Simulation summary

CdHgAs₄ (cadmium mercury arsenide) in F222
functional: PBEsol
volume: 25.0 Å³ per atom

RhLaBN in P4/nmm
functional: PBEsol
energy of formation: -1.17 eV per atom

Li₂TaNbO₄ (lithium tantalum niobium oxide) in P-3m1, 2 + 2 superlattice
functional: PBEsol
energy of formation: -2.51 eV per atom

MgCdS₂ (magnesium cadmium sulfide) in I-42d
functional: HSE06
volume: 24.0 Å³ per atom

YLaAs₂Te₂ in Pmc2₁, 1 + 1 superlattice
functional: AM05
remark: doubtful: it includes the strain energy of another functional's geometry
energy of formation: -1.22 eV per atom

Sr₂SiGeO₆ in Pmma, 2 + 2 superlattice
functional: SCAN
remark: doubtful: it includes the strain energy of another functional's geometry
energy of formation: -2.78 eV per atom

In in I4/mmm
functional: r2SCAN
volume: 26.6 Å³ per atom
experimental value: volume = 26.02 Å³/atom (diffraction)

CdBr2, sheet, two layers, turned 180°, Br over Cd
functional: LDA
electron affinity: 4.28 eV

SiGeS₄ in P2₁
functional: vdW-DF-C09
mean electron mass: 1.23 electron masses

intermetallic Sc₄Ir₂CoNi in R-3m, 2 + 2 superlattice
functional: r2SCAN
energy of formation: -0.78 eV per atom

LaAmI₆ (lanthanum americium iodide) in P-6, 1 + 1 superlattice
functional: PBEsol
volume: 37.1 Å³ per atom

Ga₂TeSSe in Cc
functional: PBEsol
mean electron mass: 0.55 electron masses

intermetallic VMn₂ in I4/mmm
functional: r2SCAN
energy of formation: 0.15 eV per atom

intermetallic Ti₂TaNb in Pmm2, 1 + 1 superlattice
functional: HISS
density of states within about 0.4 eV of the Fermi level: 0.945 states/eV per atom

intermetallic Ti₃V₃MoFe in R-3, 2 + 2 superlattice
functional: PBEsol
density of states within about 0.4 eV of the Fermi level: 1.291 states/eV per atom

intermetallic Co₆AlGa in P4/mmm, 1 + 1 superlattice
functional: PBEsol
net moment: 0.92 μB per atom

wurtzite CdS in P63mc
functional: PBEsol
volume: 24.8 Å³ per atom
experimental value: volume = 25.12 Å³/atom (diffraction)

TaNbS4 in P-3m1, 1 + 1 superlattice
functional: HSE12s
density of states within about 0.4 eV of the Fermi level: 0.431 states/eV per atom

intermetallic Co₈NiPd in Pmmm, 1 + 1 superlattice
functional: PBEsol
net moment: 1.42 μB per atom

intermetallic RuWCo₂ in Pmm2, 1 + 1 superlattice
functional: PBEsol
density of states within about 0.4 eV of the Fermi level: 0.986 states/eV per atom
spin polarisation near the Fermi level: 1.84 %
largest spin moment on one atom: 0.121 μB

TiCoNiAl2 in Pm, 1 + 1 superlattice
functional: EAM (force field)
remark: doubtful: it relaxed to a cell whose proportions differ from the given one's by over 8%
shear modulus (Hill average): 40.04 GPa
Young's modulus (Hill average): 105.4 GPa
Poisson's ratio (Hill average): 0.317
longitudinal speed of sound in a polycrystal: 5.481 km/s
transverse speed of sound in a polycrystal: 2.840 km/s
elastic Debye temperature: 386.5 K

intermetallic TiCrMn in I4mm
functional: SCAN
density of states within about 0.4 eV of the Fermi level: 0.615 states/eV per atom

intermetallic NiRuAl₃ in Cmmm, 1 + 1 superlattice
functional: LDA
remark: doubtful: it includes the strain energy of another functional's geometry
energy of formation: -0.58 eV per atom

intermetallic TaNbCo₆ in P4/mmm, 1 + 1 superlattice
functional: HSE06
remark: doubtful: it includes the strain energy of another functional's geometry
energy of formation: 0.25 eV per atom

V3Al in Pm-3n
functional: PET-OMat-S (machine-learned potential)
volume: 13.9 Å³ per atom

intermetallic CuRuAl₂ in P4/mmm, 2 + 2 superlattice
functional: r2SCAN
energy of formation: -0.54 eV per atom

WC-type molybdenum monocarbide
functional: MACE-MPA-0 (machine-learned potential)
volume: 10.3 Å³ per atom

SrPt₃B (strontium platinum boride) in P4mm
functional: HSE06
theoretical band gap: 0.00 eV

cesium germanium triiodide in R3m
functional: optB86b-vdW
remark: doubtful: the k-mesh, or the interpolation on it, may be too coarse
hole mass (harmonic mean over directions): 0.154 m_e

T-YTaO4 in I41/a
functional: mBEEF
onset of strong absorption (10 per μm): 5.235 eV
reflectance at 589 nm: 13.22 %
refractive index at 589 nm: 2.142
extinction coefficient at 589 nm: 0.000
refractive index at 193 nm: 2.252
extinction coefficient at 193 nm: 0.813

intermetallic MgZnPd₆Cu₄ in P-3m1, 1 + 1 superlattice
functional: SevenNet-l3i5 (machine-learned potential)
energy of formation: -0.35 eV per atom

intermetallic Cr₈InGa in P4/n, 2 + 2 superlattice
functional: r2SCAN-L
energy of formation: 0.20 eV per atom